Formula & Symmetry & Method & Result & measured \\
\hline
2H-WSe$_{2}$ & - & MS2 & lattice parameter a 3.279 Å; c lattice constant 13.979 Å & a = 3.286 Å (2H) \\
PbFeO$_{4}$B & Pnma & vdW-DF3-opt2 & lattice parameter a 6.564 Å; b lattice parameter 5.922 Å; c lattice constant 8.775 Å & a = 6.984, b = 5.974, c = 8.345 Å (diffraction, on the paper's own axes) \\